[vdW-DF-C09] In₄GaSb₂As₃ (R3m): atomic volume = 30.4 Å3/atom
[PBE] CuAu-ordered AlGaAs₂ (remark: doubtful): mean high-frequency relative permittivity = 12.10
[revPBE] Zn₇Cu₃ (C2), lattice fixed to that of Au₇Cu₃: DOS within ~0.2 eV of E_F = 0.317 states/eV per atom
[PBE] BaTiTe3 (Pm) (remark: doubtful): DOS within ~0.2 eV of E_F = 0.282 states/eV per atom
[PBEsol] hafnium oxide (Pa3̄) (remark: doubtful): atomic volume = 11.2 Å3/atom [measured: HfO2 (P21/c): volume 11.53 Å³/atom (diffraction)]
[PBE] Al₃GaP₄ (P4̄3m), -1.6% biaxial strain parallel to (111): harmonic average of the effective mass of holes over crystal directions = 0.322 m0, total energy per atom referenced to zero strain = 6.440 meV per atom, mean in-plane stress (negative in compression) = -3.184 GPa
[PBE] Pb2FeNbO6 (P4/mmm), +2.4% biaxial strain in the (001) plane (remark: not the ground state): net spin moment = 0.41 μB per atom
[PBE] 4H-germanium (P6₃/mmc), +2.4% biaxial strain parallel to (0001) (remark: doubtful): total energy per atom referenced to zero strain = 11.36 meV per atom
[SevenNet-l3i5 (machine-learned potential)] palladium diphosphide (C2/c): atomic volume = 17.1 Å3/atom
[PBEsol] Hf₂SnSiO₈ (I4̄m2), +2.4% uniaxial deformation along [110]: computed energy gap = 3.23 eV
[PBEsol] Ga₂SeTe₂, sheet: mean nearest-neighbor separation = 2.714 Å, geometric thickness (center to center of the outermost atoms) = 6.471 Å, length of lattice vector a = 3.814 Å, average Ga-site bond length (6 nearest neighbors) = 2.733 Å
[PET-OMat-S (machine-learned potential)] ScTaGe₄ (F222): atomic volume = 17.3 Å3/atom
[PET-MAD-S 1.6 (machine-learned potential)] Na2HCl (R-3m), +2% biaxial strain in the (0001) plane: atomic volume = 19.1 Å3/atom
[PBEsol] CaAl₂HfO₆ (P4/mmm): computed direct gap E_g,dir = 2.855 eV
[PBEsol] rhombohedral lanthanum ferrite, under 6 GPa pressure: length of lattice vector a = 5.497 Å, c = 13.10 Å, mass per unit volume = 7.053 g cm⁻³, mean nearest-neighbor separation = 2.044 Å, minimum distance from La to its nearest neighbors = 2.366 Å, longest La–X distance (X = first-shell neighbor) = 2.366 Å [measured: LaFeO3 (orthorhombic perovskite, Pbnm, Pnma) at ambient pressure: density 6.705 g/cm³ (powder, XRD Rietveld refinement)]
[PET-OMAD-S (machine-learned potential)] SnGe₂Se₃ (Cm), sheared by +3% between the [001] and [010] axes: total energy per atom referenced to zero strain = 0.590 meV per atom, shearing stress (τ) = 0.282 GPa
[LDA] Pb₃AsPO₈ (R3m), under 4 GPa pressure: atomic volume = 12.9 Å3/atom
[PET-OMat-S (machine-learned potential)] ZrSSe (Cm): atomic volume = 25.3 Å3/atom
[rVV10] Fe₂SSe (P4mm) (remark: doubtful): ΔH_f = -0.38 eV/atom
[PET-MAD-S 1.6 (machine-learned potential)] YInSnMoS₈ (I4̄m2): ΔH_f = -0.75 eV/atom
[WC] Fe₂Co₂PdNi₃ (Pmm2): DOS within ~0.2 eV of E_F = 0.728 states/eV per atom, near-E_F spin polarization = -58.99 %, maximum local spin moment = 3.014 μ_B
[r2SCAN] LiNiRhF6 (P42nm): net spin moment = 0.22 μB per atom
[PBE] Ta₂Nb₂AsP₃ (C2), +2% uniaxial deformation along [100]: total energy per atom referenced to zero strain = 7.018 meV per atom, tension-positive uniaxial stress = 6.943 GPa
[PBE] Pb₃WS₆ (Fm3̄m): mass per unit volume = 6.289 g cm⁻³, mean nearest-neighbor separation = 2.643 Å, length of lattice vector a = 10.18 Å, average distance from the Pb site to its first coordination shell = 3.428 Å